First-principles data

- PbSi4C3Ge2 (R3m): LDA D(E) averaged from about 0.2 eV below to about 0.2 eV above EF 0.138 states/eV per atom
- AlN, +2.4% biaxial strain in the (11-20) plane: PBE0@PBE computed energy band gap 5.87 eV [measured: unstrained AlN (wurtzite, P63mc): band gap = 6.2 eV (300 K, direct)]
- Al4As3Sb (Amm2): PBEsol bulk modulus B0 66 GPa
- dolomite-type BaB2TiO6: PBEsol a-axis lattice constant 5.028 Å, c lattice constant 16.30 Å, crystal density 4.226 g/cm^3, mean nearest-neighbor separation 1.571 Å, minimum distance from O to its nearest neighbors 1.376 Å, largest O–ligand distance in the first coordination shell 1.376 Å [measured: a = 5.026, c = 16.397 Å (single crystal, single-crystal X-ray diffraction)]
- PdCo2Fe (P4/mmm): PBEsol V/N 11.9 Å3/atom
- wurtzite BAs (P63mc), +2.4% biaxial strain in the (0001) plane: PBEsol static dielectric constant 10.0
- TiCoCu2 (P4mm), at 6 GPa: PBEsol V/N 11.7 Å3/atom
- Ni3IrSi8 (Cmmm): LDA D(E) averaged from about 0.4 eV below to about 0.4 eV above EF 0.246 states/eV per atom
- WTeSe, two-dimensional (2D) nanosheet: r²SCAN heat of formation -0.32 eV/atom
- hexagonal AlYO3: TPSS (remark: doubtful: it includes the strain energy of another functional's geometry) energy relative to the Pm-3m phase 5.76 meV/atom
- Ga2SeS, two-dimensional (2D) nanosheet, +1% biaxial strain in its plane: PBE+SOC electron effective mass 0.19 m₀
- BN (P-6m2), -1% biaxial strain in the (0001) plane: r2SCAN+rVV10 V/N 8.6 Å3/atom [measured: unstrained BN (F-43m): volume = 5.91 Å³/atom (diffraction)]
- NbTi3Si4 (Pmmm): PBEsol crystal density 4.997 g/cm^3, mean nearest-neighbor separation 2.585 Å, a-axis lattice constant 3.550 Å, cell parameter along the b axis 4.316 Å, c lattice constant 7.567 Å, ⟨d⟩ from the Nb site to its 12 NNs 2.765 Å
- GeSiN2O (Cc), +1.5% biaxial strain in the (100) plane: PBE largest O–ligand distance in the first coordination shell 1.779 Å, perpendicular strain ε⊥ along the (100) normal -0.629 %
- TlCsCl3 (Fm-3m): vdW-DF2 electron effective mass 0.29 m₀
- Sn2V3Nb3 (R32): PBE D(E) averaged from about 0.2 eV below to about 0.2 eV above EF 1.338 states/eV per atom
- L12 Zn3Mn (Pm-3m), on the lattice of TiZn3: PBE magnetic moment 0.75 μ_B/atom
- L12 TiPt3 (Pm-3m): LDA bulk modulus B0 284 GPa
- RuLaBa2O6 (P-1), +2% uniaxial strain along [100], other dimensions held: PBEsol largest single-site spin moment (m_max) 1.954 μB, strain energy 2.309 meV/atom, uniaxial stress (tension positive) 2.628 GPa [measured: unstrained RuLaBa2O6 (P-1): ordered moment = 1.96 μB (powder, for Ru, neutron diffraction)]
- Sn4GeSi3 (Pmm2), +2.4% biaxial strain in the (010) plane, other dimensions held: r²SCAN mean nearest-neighbor separation 2.612 Å, minimum distance from Sn to its nearest neighbors 2.631 Å, largest Sn–ligand distance in the first coordination shell 2.824 Å
- ZrTi6N7 (C2/m), +0.75% biaxial strain in the (001) plane: PBE D(E) averaged from about 0.4 eV below to about 0.4 eV above EF 0.411 states/eV per atom
- NbO2, two-dimensional (2D) nanosheet: PBE WF 7.05 eV
- SnTi2Ba3O9 (Pmm2), +3% uniaxial strain along [010]: PBEsol a-axis lattice constant 3.993 Å, cell parameter along the b axis 12.37 Å, c lattice constant 4.045 Å, crystal density 6.402 g/cm^3, mean nearest-neighbor separation 2.123 Å, minimum distance from Sn to its nearest neighbors 1.997 Å
- Ca2KCsAs2 (Pmmm): PBEsol V/N 37.3 Å3/atom
- ZnHg2Te3 (Imm2), +2% uniaxial strain along [010]: PBE V/N 34.5 Å3/atom
- Ti6BSi2 (P-62m): PW91 computed energy band gap 0.00 eV
- tetragonal perovskite TiBaO3, +3% biaxial strain in the (110) plane: rigid-ion Morse (force field) (remark: doubtful) strain energy 23.47 meV/atom, mean in-plane normal stress in the tension-positive convention 9.306 GPa
- AlAg (P-6m2), +1% biaxial strain in the (0001) plane: PBEsol perpendicular strain ε⊥ along the (0001) normal -0.944 %
- Sc4Se3Te3 (P2/m): PET-OMAD-S+D3(BJ) (machine-learned potential) Hill-averaged shear modulus GH 27.81 GPa, E_VRH 68.64 GPa
- TaAlCl8 (P2): PBE+D3(BJ) V/N 27.7 Å3/atom
- ZnMn4O8 (C2/m): PBE heat of formation -1.59 eV/atom
- Bi2Te3, two-dimensional (2D) nanosheet: PET-OMAD-S (machine-learned potential) lowest optical-branch frequency at the BZ center (negative for an imaginary mode) 36.65 cm⁻¹